First-principles data

At the r²SCAN + spin-orbit coupling level, GaSeS [P1] shows a VB spin splitting of 16 meV, an α (VB spin splitting) of 0.08 eV Å and a conduction-band spin splitting Δc of 25 meV.
At the DFT-r2SCAN level, V6IrAl [Amm2] shows a dNN(V–V) of 2.54 angstrom, a minimum V–Al interatomic distance of 2.57 angstrom and a minimum V–Ir interatomic distance of 2.58 angstrom.
According to DFT-r2SCAN, HfZrRh4Zn2 [P4/mmm] has an interband part of Im ε(ω) at a photon energy of 3 eV of 14 and an interband part of Im ε(ω) at a photon energy of 5 eV of 14.
According to r²SCAN+rVV10, ZnMnIn4Se8 [P-4] has a mean local plus induced spin moment per Mn atom of 5 μB.
According to DFT-r2SCAN, Pt3Cu5 [Cmmm] has a volume of 13 Å3/atom.
At the DFT-r2SCAN level, AuGaSn2 [R3m] shows an unscreened Drude ħω_p of 7.76 eV, a minimum principal-axis bare plasma energy ħω_p,min of 7.37 eV, a lowest plasmon energy of 12.67 eV, a plasmonic quality factor −ε1/ε2 at 633 nm of 1.1, an opaque-surface solar absorptance α_sol of 21 % and a T_vis of a 10 nm film of 19 %.
At the r²SCAN shifted to the HSE06 gap level, Ba5Y8Zn4O21 [I4/m] shows a n(E ⊥ c) at 589 nm of 2.01 and a real part of the refractive index for E ∥ c at 589 nm of 2.00.
According to r²SCAN+rVV10 shifted to the HSE06 gap, In(SeH)Se [Pc] has a refractive index n (λ → ∞) of 2.38, an optical permittivity ε_opt of 5.67, a refractive index at 589 nm of 2.57, a birefringence in the long-wavelength limit of 0.114, a birefringence at 589 nm of 0.160 and a threshold energy for direct absorption of 1 per micrometer of 2.36 eV.
According to r²SCAN+rVV10, Rb4La3CeS8 [R-3m] has a site-resolved magnetic moment (Ce) of 1.00 μB.
At the DFT-r2SCAN level, Sc2Pd5In [Pbam] shows a reflectivity for light of wavelength 450 nm of 57 %, a reflectivity for light of wavelength 550 nm of 55 %, a reflectivity for light of wavelength 633 nm of 56 % and a reflectivity for light of wavelength 650 nm of 55 %.
According to r²SCAN + spin-orbit coupling, Zr2MnIr3 [R-3m] has a MAE per unit volume of 4.56 MJ/m³ and an anisotropy energy E_ani of 2.8 meV per magnetic atom.
According to DFT-r2SCAN, Ba6Sn2P [P21/c] has a bulk modulus of 16 GPa.
At the DFT-r2SCAN level, two-layer pseudowollastonite (calcium metasilicate) [C2/c] shows a shear modulus of elasticity of 51.3 GPa, an elastic modulus of 129 GPa, a transverse contraction ratio of 0.26, a mass per unit volume of 2.92 g cm⁻³, a bulk modulus of elasticity of 87.5 GPa and a universal elastic anisotropy index of 0.47. When it is measured, the density is 2.905 g/cm³ (α, pseudowollastonite) and the bulk modulus is 76 GPa (single crystal, single-crystal XRD in diamond anvil cell to 13.6 GPa).
At the r²SCAN+rVV10 level, K12PaO7 [R-3] shows an occupation n_2p per O atom of 5.1 and a mean energy of the filled oxygen 2p states measured from the Fermi level of -2.36 eV.
At the r²SCAN+U level, AuCrO2 [R-3m] shows a density-of-states mass of conduction electrons of 2.9 m_0, an effective DOS Nc (T = 300 K) of 1.2e+20 cm^-3, an energy separation to the next conduction band of the same spin of 0.64 eV, a hole mass of 0.73 m_0, a valence-band density-of-states effective mass of 3.3 m_0 and a VB effective density of states at 300 K of 1.5e+20 cm^-3.
At the DFT-r2SCAN level, V4ZnInC2 [P-6m2] shows an interband part of Im ε(ω) at a photon energy of 0.5 eV of 42, an interband part of Im ε(ω) at a photon energy of 0.75 eV of 53, an interband part of Im ε(ω) at a photon energy of 1 eV of 37, an interband part of Im ε(ω) at a photon energy of 1.25 eV of 29, an interband part of Im ε(ω) at a photon energy of 1.5 eV of 22 and an interband part of Im ε(ω) at a photon energy of 2 eV of 27.
According to DFT-r2SCAN, La4Pt2In [Pbam] has a DOS at EF with SOC of 0.65 per eV per atom.
According to r²SCAN shifted to the HSE06 gap + spin-orbit coupling, KLiICl [P3m1] has a threshold energy for direct absorption of 1 per micrometer of 5.33 eV, a calculated energy difference ΔE (absorption onset minus band gap) of 0.07 eV, a threshold energy for direct absorption of 10 per micrometer of 6.22 eV, an α_dir(589 nm) of 0.00 per μm and a limiting efficiency of a 0.5-micrometre-thick solar cell based on the direct absorption spectrum of 0.0 %.
At the r²SCAN+rVV10 level, Na2Cr2TiTe6 [C2/m] shows a spin polarization P of the electric current of 93 %.
According to DFT-r2SCAN, U6Fe16Si7C [Fm-3m] has a U 6d partial density of states at the Fermi level per eV per U atom of 0.43, a U 5f partial density of states at the Fermi level per eV per U atom of 1.23, a Fe 3d partial density of states at the Fermi level per eV per Fe atom of 0.76, a Si 3p partial density of states at the Fermi level per eV per Si atom of 0.29 and a C 2p partial density of states at the Fermi level per eV per C atom of 0.22.
At the r²SCAN+U level, MgNi2O4 [Cm] shows a hole eff. mass (3° from ab-plane normal) of 1.2 m_0, an effective hole mass along a direction 3° from the a axis of 1.5 m_0 and a hole effective mass along the b axis of 4.1 m_0.
According to r²SCAN+rVV10, CsI2 [C2/m] has a density-of-states mass of conduction electrons of 4.6 m_0, an effective DOS Nc (T = 300 K) of 2.5e+20 cm^-3, an energy separation to the next conduction band of 2.45 eV, a hole mass of 0.39 m_0, a valence-band density-of-states effective mass of 5.4 m_0 and a VB effective density of states at 300 K of 3.2e+20 cm^-3.
According to r²SCAN+rVV10, NaSbBr4 [C2] has an electron effective mass along b of 0.32 m_0, an electron effective mass along a direction 4° from [001] of 2.2 m_0 and an effective mass of conduction electrons along a direction inclined 4° to the reciprocal lattice vector a* of 26 m_0.
According to DFT-r2SCAN, La5Pt2Al3 [Cmcm] has an average QTAIM atomic volume of La of 27.3 Å³, an average QTAIM atomic volume of Pt of 31.6 Å³ and an average QTAIM atomic volume of Al of 24.4 Å³.